SrPdTl2 (Cmcm): theory against experiment

### Volume
| source | value | notes |
|---|---|---|
| DFT-PBE | 26.79 Å³/atom | calculated |
| r2SCAN+rVV10 | 25.21 Å³/atom | calculated |
| DFT-r2SCAN | 25.84 Å³/atom | calculated |
| experiment | 25.20 Å³/atom | 273 K, diffraction |